First-principles data

When monoclinic BeZnSTe (Cm) ((001)-plane biaxial strain: +1.6%) is calculated with r2SCAN, the lattice parameter a is 12.90 Å, the b-axis lattice constant is 3.965 Å, the unit-cell parameter c is 6.758 Å, the mass density is 4.579 g/cm³, the average nearest-neighbor distance ⟨dNN⟩ is 2.284 Å and the distance from sulfur to the closest atom in its first coordination shell is 2.142 Å. We ran PBE on cubic VMn2Tl (Fm-3m) (remark: doubtful) and found that its magnetization M is 1.03 μB per atom. When HfTiO4 (F-43m) is calculated with PBE, the lowest ω_opt(Γ) (< 0 if imaginary) is 43.60 cm⁻¹, the average high-frequency dielectric constant is 2.697, the n_avg (long-wavelength limit, mean over directions) is 1.642 and the ne − no is 0.000. Experiment gives HfTiO4 (orthorhombic, Pbcn) a refractive index of 2.08 (film, at 550 nm, as deposited, XPS Hf:Ti 0.48:0.52). We ran PBE+D3(BJ) on orthorhombic B4N3As (Imm2) and found that its mean atomic volume is 10.8 Å^3/atom. When InTe (Fm-3m) is calculated with PBEsol+D3 (remark: without LO-TO splitting), the highest phonon wavenumber at q = 0 (without LO–TO splitting) is 93 cm⁻¹. When rhombohedral Ag6AsPS6 (R3) (ε_[0001] = -1.2%, uniaxial) is calculated with PBEsol, the mh* (harmonic average over directions) is 0.512 m_0, the strain energy is 0.154 meV per atom and the applied uniaxial stress (σ > 0 for tension) is -0.146 GPa. We ran GFN1-xTB (tight binding) on Nb (Im-3m) (at 5 GPa) and found that its mean atomic volume is 18.3 Å^3/atom. Measurements on Nb (Im-3m) at ambient pressure find a volume of 17.98 Å³/atom (diffraction). When alpha-Si3N4 (P31c) (-1% biaxial strain in the (10-10) plane) is calculated with PW91, the calculated band gap Eg is 4.59 eV. When unstrained Si3N4 (P31c) is measured, the optical gap is 5.6 eV (powder, diffuse reflectance edge). When GaAl2Sb3 (P3m1) (at 4 GPa) is calculated with GW (G₀W₀@PBE), the calculated minimum direct band gap is 1.337 eV. When monoclinic WMo3 (C2/m) (R-3m-ordered) is calculated with PBEsol, the mass density is 12.72 g/cm³ and the average nearest-neighbor distance ⟨dNN⟩ is 2.710 Å. When trigonal Mg3Zn2CdO6 (P31m) is calculated with PBEsol+U, the electron band mass is 0.24 m_0. When orthorhombic Ba2SiO4 is calculated with PBEsol, the lattice parameter a is 7.457 Å, the b-axis lattice constant is 5.754 Å, the unit-cell parameter c is 10.20 Å, the mass density is 5.569 g/cm³, the average nearest-neighbor distance ⟨dNN⟩ is 1.926 Å and the largest Ba–ligand distance in the first coordination shell is 2.839 Å. Experimentally, it has a = 7.507, b = 5.811, c = 10.22 Å (powder XRD, on the paper's own axes) and a density of 5.4 g/cm³. We ran PW91 on FeB-type MnB (ε_[100] = +2%, uniaxial) and found that its average DOS within approximately ±0.2 eV of the Fermi level is 0.510 states/eV per atom, its spin polarization near the Fermi level is 29.55 % and its maximum site-projected spin moment is 1.954 μB. When orthorhombic Hf2TiMoSi4 (Pmmm) is calculated with TPSS, the calculated band gap Eg is 0.00 eV. When rhombohedral MgZnSn2O6 (R3) is calculated with rigid-ion Morse (force field) (remark: without LO-TO splitting), the highest phonon wavenumber at q = 0 (without LO–TO splitting) is 753 cm⁻¹. We ran PBE on trigonal Sn2PbSeTe2 (P3m1) and found that its calculated band gap Eg is 0.19 eV.